First-principles data

| compound | symmetry | system | functional | remark | result | measured |
|---|---|---|---|---|---|---|
| scheelite-type MoPbO4 | - | (001) surface plane, film 12.3 angstroms in thickness | RPBE | - | ionization potential 7.0 eV | - |
| NbTiCN | P-1 | neutral Ti antisite on the Nb site, 32-atom host supercell, chemical potentials taken from the elemental phases | r²SCAN+SOC | doubtful: it includes the strain energy of another functional's geometry | formation energy -1.1 eV | - |
| spinel Ni2GeO4 | - | Sb-on-Ge substitution, site fraction 1/4 | BLYP | - | calculated gap between filled and empty levels 0.000 eV | - |
| GaSe | - | neutral Ga antisite on the Se site in a sheet, 36-atom supercell | revPBE+D3(BJ) | - | largest spin moment on one atom 0.279 μB | - |
| cotunnite-type CaF2 | - | (010) surface plane, film 5.3 angstroms in thickness | PET-MAD-S 1.6 (machine-learned potential) | - | surface energy 0.8 J/m² | CaF2 (fluorite, Fm-3m): surface energy = 0.45 J/m² (controlled cleavage) |
| ordered Ta0.5Nb0.5Al3 | Cmmm | neutral vacant Al site (site 1 of 3), 32-atom supercell at -0.75% (010) epitaxial strain, {001} in tetragonal indexing | PBEsol | - | mean outward shift of the defect site's first shell of neighbours -0.030 Å; largest shift of a host atom 0.060 Å | - |
| Ni2B | I4/mcm | (101) surface plane, film 6.4 angstroms in thickness | PBEsol | - | work function 5.0 eV | - |
| Hf4CN3 | Cmmm | Ta substituting for Hf (next to 2 C and 4 N), 1 in 16 | PBEsol | - | density of states within about 0.4 eV of the Fermi level 0.257 states/eV per atom | - |
| L10 MnGa | P4/mmm | (110) surface, 3.8 Å film | PBEsol | - | mean distance to the nearest neighbour 2.611 Å; distance between the film's outermost nuclei 2.099 Å; shortest distance between two atoms 2.611 Å | - |
| Ga2AsP | Cm | - | MACE-MPA-0+D3(BJ) (machine-learned potential) | - | volume 22 Å³ per atom | - |
| Sr4Ti2TaNbO12 | I4/mmm | - | PBEsol | - | formation energy -3.2 eV per atom | - |
| Pt3HfSe4Te4 | P3m1 | two-dimensional crystal, 1-layer | r2SCAN | doubtful | electron affinity 5.0 eV | - |
| HfO2 | P42/nmc | neutral vacant Hf site, O-rich environment, 48 atoms per supercell | PBE | doubtful: it includes the strain energy of another functional's geometry | formation energy 5.5 eV | - |
| monoclinic wolframite NbScO4 | - | neutral Sc antisite on the Nb site, 24-atom supercell | PBEsol | - | mean outward shift of the defect site's first shell of neighbours 0.089 Å; largest shift of a host atom 0.125 Å | - |
| α-SnSe | Pnma | sheet, 3 layers | WC | - | ionization potential 4.4 eV | SnSe (orthorhombic (GeS-type, Pnma)): ionisation energy = 4.92 eV ((100) face, XPS secondary cut-off) |
| InGaPSb | R3m | neutral Sb vacancy (next to 1 Ga and 3 In), 32-atom cell, from the pure elements | MACE-MPA-0 (machine-learned potential) | - | formation energy 0.9 eV | - |
| MoTa2 | Fmmm | (001) surface plane, film 20.4 angstroms in thickness | PET-MAD-S 1.6 (machine-learned potential) | - | surface energy 2.6 J/m² | - |
| ordered Hf0.5Ti0.5O2 | Pmc21 | neutral vacant Hf site, 24-atom supercell | LDA | - | net spin moment of the cell 2 μB; largest spin moment on one atom 0.597 μB | - |
| Bi3SbSe3Te3 | Pm | two-dimensional crystal, 1-layer | PBE+D3(BJ) | doubtful | electron affinity 4.8 eV | - |
| Ni2PtIrSi4 | Pm | Al-on-Ni substitution (site 2 of 2), site fraction 1/8 | PBEsol | - | substitution energy 1.6 eV | - |
| CsO | Immm | - | PBEsol | - | calculated band gap 1.8 eV | - |
| ordered Pt2Ge0.5Si0.5 | C2/m | In-on-Si substitution, site fraction 1/4 | revPBE | doubtful: it includes the strain energy of another functional's geometry | substitution energy 1.7 eV | - |
| ordered In0.25Ga0.75P | P3m1 | (11-20) surface plane, film 7.9 angstroms in thickness | PBE | - | mean distance to the nearest neighbour 2.371 Å; distance between the film's outermost nuclei 6.787 Å; shortest distance between two atoms 2.316 Å | - |
| SiO2 | I41/amd | (100) surface plane, film 5.3 angstroms in thickness | LDA | - | calculated band gap 4.0 eV | bulk SiO2 (quartz, P3121): band gap = 9.0 eV (approximate) |
| ordered In0.5Al0.5As | P3m1 | - | r2SCAN | - | volume 26 Å³ per atom | - |
| PdPb2 | I4/mcm | (101) surface, 11.3 Å film | PBE | doubtful | density of states within about 0.2 eV of the Fermi level 0.420 states/eV per atom | - |
| ordered Hf0.5Zr0.5O2 | Pmmn | - | HSE03 | - | calculated band gap 5.6 eV | - |
| zinc-blende Si0.5Sn0.5 | - | - | HSE06@PBE | - | calculated band gap 1.0 eV | - |
| Pd2LaSb2 | P4/nmm | Li-on-Pd substitution (4-fold site), 25% Li doping | r2SCAN | doubtful: the average over energy may be far from the value at the Fermi level itself, and can even change the other way | density of states within about 0.4 eV of the Fermi level 0.347 states/eV per atom | - |
| ordered KCl0.75Br0.25 | R-3m | Ba-on-K substitution (next to 6 Cl), biaxial ε∥ = +1% in (0001) ({111} in cubic indices), 1/16 substitution | PBE | - | calculated widest gap near the Fermi level 4.394 eV; calculated gap between filled and empty levels 0.000 eV | - |
| La2SiO5 | P21/c | Sb-on-Si substitution, site fraction 1/4 | r²SCAN+rVV10 | - | net spin moment of the cell 1 μB; largest spin moment on one atom 0.245 μB | - |
| NbTaC | C2/m | neutral Ta antisite on the Nb site, (11-20) biaxial strain ε = +1.5%, 24-atom cell, relative to the pure elements | optB88-vdW | doubtful: it includes the strain energy of another functional's geometry | formation energy -0.2 eV | - |